When Bi2HfO6Pb (space group R-3) (at 3 GPa) is calculated with PBEsol+SOC (remark: doubtful), the hole mass (harmonic mean over directions) is 1.579 m_e.
When Li4N4NbSc (space group P2/m) is calculated with PBEsol, the hole mass (harmonic mean over directions) is 0.479 m_e.
We ran HSE06@PBE on CsKZnSe2 (space group P-4m2) and found that its calculated band gap is 1.6 eV.
We ran LDA on PbO (space group Pmn21) (on the lattice of SnO) (remark: without LO-TO splitting) and found that its highest zone-center phonon is 427 cm-1.
When Hg2InVAs4 (space group I-4) is calculated with PBE, the volume is 27 Å³/atom.
We ran PBEsol on NbO4Ta (space group Pmmm) (uniaxial strain ∥ [010]: -0.5%) and found that its volume is 12 Å³/atom.
When Hg3InNa8Pb4 (space group P-6m2) (biaxially strained by -1.5% in the (0001) plane) is calculated with PET-MAD-S 1.6 (machine-learned potential), the volume is 28 Å³/atom.
When MgS2Zn (space group Cm) is calculated with PBE, the volume is 22 Å³/atom.
When BInN2 (space group R-3m) is calculated with PET-MAD-S 1.6 (machine-learned potential), the volume is 9 Å³/atom.
We ran LAK on AuAgCd2 (space group Fm-3m) and found that its density of states within about 0.2 eV of the Fermi level is 0.245 states/eV per atom and its mean Fermi velocity is 14.85 10⁵ m/s.
We ran PBEsol on Hg3SeTe4Zn2 (space group R3m) (biaxially strained by -1.5% in the (0001) plane) and found that its lattice constant a is 4.353 Å, its lattice constant c is 55.03 Å, its density is 7.292 g/cm³, its mean distance to the nearest neighbour is 2.662 Å, its shortest distance from Te to its first shell of neighbours is 2.614 Å and its longest distance from Te to its first shell of neighbours is 2.778 Å.
When BiCuH4 (space group Cmmm) is calculated with LDA, the density of states at the Fermi level is 0.212 states/eV per atom.
When Ba2SnTiO6 (space group Amm2) (+1% biaxial strain in the (001) plane, other dimensions held) is calculated with PBEsol, the mean distance to the nearest neighbour is 2.129 Å, the shortest distance from Ti to its first shell of neighbours is 1.847 Å and the longest distance from Ti to its first shell of neighbours is 1.971 Å.
We ran r2SCAN on diopside (CaMgSi2O6) (space group C2/c) (-2% biaxial strain in the (001) plane) (remark: doubtful) and found that its hole mass (harmonic mean over directions) is 2.934 m_e.
When As4Fe3Na4Zn (space group Pmm2) (uniaxial strain ∥ [100]: +1%) is calculated with PBE, the longest distance from Fe to its first shell of neighbours is 2.900 Å and the mean transverse strain is -0.320 %.
When AlAs2Tl (space group P4/mmm) (at 1.5 GPa) is calculated with PBEsol, the lowest optical phonon at the zone centre (negative if imaginary) is 51.67 cm⁻¹.
When HfO4Zr (space group P2_1) is calculated with r2SCAN+rVV10, the calculated band gap is 4.2 eV.
When AlMoRu2 (space group Fm-3m) is calculated with MACE-MPA-0 (machine-learned potential), the volume is 14 Å³/atom.
When Sb2Se3 (space group C2/c) (at 2 GPa) is calculated with PBE+D3(BJ), the volume is 25 Å³/atom. In experiments on Sb2Se3 (Pnma) at ambient pressure, the volume is 26.92 Å³/atom (diffraction).
When P2PbSn (space group P3m1) is calculated with PET-OMAD-S+D3(BJ) (machine-learned potential), the formation energy is 0.2 eV/atom.
When LiAgF2 (space group R-3m) (-3% uniaxial strain along [1-100], other dimensions held) is calculated with RPBE, the calculated band gap is 1.9 eV.
When BaHf4O12PbSr2 (space group I4/mmm) (biaxially strained by -0.5% in the (001) plane) is calculated with r2SCAN, the lattice constant a is 5.801 Å, the lattice constant c is 16.54 Å, the density is 8.507 g/cm³, the mean distance to the nearest neighbour is 2.219 Å, the shortest distance from O to its first shell of neighbours is 2.048 Å and the longest distance from O to its first shell of neighbours is 2.086 Å.
When PdNi7 (space group Pmmm) is calculated with MEAM (force field), the volume is 11 Å³/atom.
When Ba2O6TiZr (space group Fm-3m) (at 2.5 GPa) is calculated with PET-MAD-S 1.6 (machine-learned potential), the volume is 14 Å³/atom.
We ran PBE on a nanosheet of Se3TeW2 (in-plane uniaxial ε = +1.5%, ⊥ shortest lattice translation) and found that its energy relative to the unstrained cell is 2.305 meV/atom and its uniaxial stress, positive in tension is 1.517 N/m.
When CrHfN2 (space group Pmm2) is calculated with PET-OMat-S (machine-learned potential) (remark: without LO-TO splitting), the highest zone-center phonon is 615 cm-1.
When B2CoPt (space group P2_1/m) is calculated with PBE, the density of states within about 0.2 eV of the Fermi level is 0.506 states/eV per atom.
When HfO8Ru2V (space group P-4m2) is calculated with PBEsol, the volume is 12 Å³/atom.
We ran PBEsol on CoRu2NiSi4 (space group Pm) and found that its density of states within about 0.2 eV of the Fermi level is 0.360 states/eV per atom, its spin polarisation near the Fermi level is -1.49 % and its largest spin moment on one atom is 0.175 μB.
We ran vdW-DF-C09 on CdCl2-type NiCl2 (space group R-3m) and found that its hole mass (harmonic mean over directions) is 1.202 m_e and its largest spin moment on one atom is 1.421 μB. As measured, NiCl2 (R-3m) has an ordered moment of 2.11 μB (CdCl2 type, for Ni).
We ran PET-MAD-S 1.6 (machine-learned potential) on 2H-Ge ([11-20] axis strained by +1%, remaining dimensions unchanged) and found that its lowest optical phonon at the zone centre (negative if imaginary) is 60.42 cm⁻¹.
When TiW3 (space group Ama2) is calculated with r2SCAN, the volume is 16 Å³/atom.